Calculated properties

- InHg2CuSe4 in Cm: MACE-MPA-0 (machine-learned potential) (remark: without LO-TO splitting) highest-frequency Γ mode without LO–TO splitting 183 1/cm
- akimotoite (magnesium metasilicate) in R-3, Ru_Si, 1 in every 14 substituted: BLYP net spin magnetization integrated over the cell 2 Bohr magnetons, maximum site-projected spin moment 1.366 Bohr magnetons
- AgSn2Bi in P21/m, (001) surface, 11.1 Å film: DFT-PBEsol theoretical band gap E_g 0.00 eV
- ZnNi6Ti in P4/mmm, neutral Va_Zn, supercell size: 32 atoms: TM near-Fermi-level density of states (DOS, window half-width ≈ 0.4 eV) 0.815 states/eV per atom, spin polarisation near the Fermi level -39.01 %, net spin magnetization integrated over the cell 6.338 Bohr magnetons, maximum site-projected spin moment 0.366 Bohr magnetons
- AlGa3InN5 in Imm2, neutral Va_In, supercell size: 50 atoms: DFT-r2SCAN theoretical largest energy gap near the Fermi level 0.626 eV, theoretical electronic gap between occupied and empty levels 0.505 eV
- ytterbium oxybromide in P4/nmm: HSE06+D3(BJ) (remark: 4f levels left out) theoretical band gap E_g 5.50 eV
- SnPt2SrAs in P21/m: PET-OMAD-S (machine-learned potential) VRH shear modulus G 14.41 GPa, Hill-averaged Young's modulus 41.19 GPa, VRH Poisson's ratio 0.429, longitudinal sound velocity v_l (polycrystalline) 3.311 km/s, polycrystalline transverse sound velocity 1.165 km/s, Debye temperature Θ_D from the average sound velocity 142.9 K
- CrCoP2 in P21/m, (001) surface plane, film thickness 11.6 Å: HSE03 (remark: doubtful: it includes the strain energy of another functional's geometry) γ_surf 2.16 J/m²
- Al2Ni3Ta in P4/mmm: DFT-r2SCAN volume per atom 12.5 Å^3/atom
- BaCa2MgSi2O8 in P-3: MACE-MPA-0 (machine-learned potential) volume per atom 12.8 Å^3/atom [experiment: volume 12.38 Å³/atom (diffraction)]
- dolomite-type BaB2SnO6: DFT-r2SCAN unit-cell edge length a 5.047 Å, c-axis lattice parameter 17.58 Å
- tetragonal yttrium dicarbide in I4/mmm, (001) surface plane, film thickness 12.3 Å: r2SCAN+rVV10 near-Fermi-level density of states (DOS, window half-width ≈ 0.2 eV) 0.272 states/eV per atom
- Ta2MoS5Se, neutral Se vacancy in a sheet, 36-atom cell, from the pure elements: DFT-HSE06 (remark: doubtful: it includes the strain energy of another functional's geometry) E_form 1.80 eV
- CoBaF6 in R-3m, (11-20) surface plane, film thickness 3.6 Å: DFT-PBEsol (remark: doubtful) γ_surf 0.25 J/m²
- Sc2La5Mg in I4mm, neutral Sc_Mg, 32-atom host supercell, chemical potentials taken from the elemental phases: BEEF-vdW (remark: doubtful: it includes the strain energy of another functional's geometry) E_form 0.12 eV
- AuCsSe3 in C2/c, (001) surface plane, film thickness 14.1 Å: DFT-HSE06 ionization potential (IP) 5.43 eV